{"compound": "Zr₃Ni₃SnGe₂", "space_group": "I4̄m2, tetragonal", "system": "without spin polarization", "method": "r²SCAN", "density [g/cm³]": 7.52, "cohesive energy [eV/atom]": 5.48}
{"compound": "BaPd(OH)₄", "space_group": "I4cm, tetragonal", "method": "r²SCAN+rVV10", "magnetic moment [μB/atom]": 0.00}
{"compound": "tungsten oxytetrafluoride (WOF₄)", "space_group": "P1̄, triclinic", "system": "scheme: MBD-FI, parts: molecules", "method": "PBE+MBD-FI", "volume in PBE+MBD-FI [Å³ per atom]": 16.24, "lattice energy in PBE+MBD-FI [kJ/mol]": 64.1, "lab value": "WOF4 (C2/m): volume = 14.86 Å³/atom (diffraction)"}
{"compound": "Th₄Pd₅Bi", "space_group": "Immm, orthorhombic", "method": "PBE", "volume [Å³/atom]": 24.3}